Computed values

Calculations on HfTi2NbSi4 (space group Pmmm) with PET-OMAD-S (machine-learned potential) yield a V/N of 15.3 Å^3/atom.
With LDA, we obtain for In3PAs2 (space group P3m1) (uniaxially strained by +2% along [0001]) a V/N of 27.0 Å^3/atom.
Calculations on Zr3MoN4 (space group Cmmm) (+1.5% uniaxial strain along [010]) with PBEsol yield a V/N of 11.4 Å^3/atom.
Calculations on TiZrHf2S8 (space group I-42m) with SevenNet-0 (machine-learned potential) yield a V/N of 20.1 Å^3/atom.
With PBE, we obtain for NbTa2Si3C6 (space group P3m1) a V/N of 12.4 Å^3/atom.
Calculations on HfGeS4 (space group Cmmm) (pressure: 1 GPa) with PBE yield a V/N of 21.2 Å^3/atom.
With LDA, we obtain for ZnGeN2 (space group P-6m2) a V/N of 12.3 Å^3/atom. Experiment gives ZnGeN2 (Pna21) a volume of 11.40 Å³/atom (diffraction).
Calculations on ZrN (space group P63/mmc) (-1.5% biaxial strain in the (11-20) plane) with PBEsol yield a V/N of 11.6 Å^3/atom. Experimentally, unstrained ZrN (Fm-3m) has a volume of 11.99 Å³/atom (diffraction).
Calculations on NbTiO4 (space group Pca21) (-3.6% (100) biaxial strain) with MACE-MPA-0 (machine-learned potential) yield a V/N of 11.6 Å^3/atom.
With PBE+D3(BJ), we obtain for cubic CdRbF3 a V/N of 17.9 Å^3/atom.
Calculations on Cd2SSe (space group R3m) (-3% (0001) biaxial strain) with PBEsol yield a V/N of 25.6 Å^3/atom.
Calculations on Ga2FeTe4 (space group P-42m) with PET-OMat-S (machine-learned potential) (remark: not the ground state) yield a V/N of 31.1 Å^3/atom.